Simulation summary

With EAM (force field), we obtain for MgAgAl [Cmcm, no. 63] a bulk modulus K of 62 GPa.
As measured, LaAu2Si2 (I4/mmm) has a volume of 19.15 Å³/atom (diffraction). With PET-OMat-S (machine-learned potential), we obtain for LaAu<sub>2</sub>Si<sub>2</sub> [I4/mmm, no. 139] a volume of 19.8 Å³/atom.
With RPA@r2SCAN, we obtain for Rh<sub>3</sub>As<sub>2</sub> [P-3m1, no. 164] (remark: doubtful: it includes the strain energy of another functional's geometry) a formation energy of -0.28 eV per atom.
Calculations on InGaSSe [P63mc] (+1.5% shear strain between [1-100] and [0001]) with HSE06+D3 (remark: without LO-TO splitting) yield a highest Γ-point phonon frequency of 317 cm^-1.
With PET-OMat-S (machine-learned potential), we obtain for TiTaPtAl5 [Pmm2] a formation energy of -0.49 eV per atom.
With HSE06, we obtain for RbTlCuAuI4 [C2] (-0.5% uniaxial strain along [100]) a lowest ω<sub>opt</sub>(Γ) (< 0 if imaginary) of 19.06 cm^-1.
With r2SCAN+SOC, we obtain for Cs<sub>2</sub>K<sub>2</sub>AuCl<sub>3</sub> [P4/mmm, no. 123] a formation energy of -1.69 eV per atom.
With HSE06+D3(BJ), we obtain for Cu2VS4 [P-42m] a calculated band gap of 0.00 eV.
In experiments on Pt3In (Pm-3m), the volume is 15.86 Å³/atom (diffraction). With r2SCAN+D3(BJ), we obtain for L12 Pt<sub>3</sub>In a volume of 16.0 Å³/atom.
Calculations on ordered Cd<sub>0.2</sub>Hg<sub>0.4</sub>Zn<sub>0.4</sub>Te [R3m, no. 160] with r2SCAN+SOC (remark: doubtful: it includes the strain energy of another functional's geometry) yield a formation energy of -0.40 eV per atom.
With GFN1-xTB (tight binding), we obtain for AlB<sub>3</sub>P<sub>2</sub>As<sub>2</sub> [P3m1, no. 156] ((0001)-plane biaxial strain: +2%) a strain energy of 9.535 meV atom⁻¹ and a mean in-plane normal stress in the tension-positive convention of 5.061 GPa.
Calculations on In<sub>3</sub>Ga<sub>2</sub>Al<sub>2</sub>P<sub>7</sub> [R3m, no. 160] with PBEsol yield a C<sub>13</sub> of 41.68 GPa, a C<sub>33</sub> of 150.4 GPa, a C<sub>44</sub> of 35.38 GPa, a ν<sub>H</sub> of 0.276, a Vickers hardness predicted by an empirical model of 6.051 GPa and an isotropic aggregate V<sub>P</sub> of 5.693 km s⁻¹.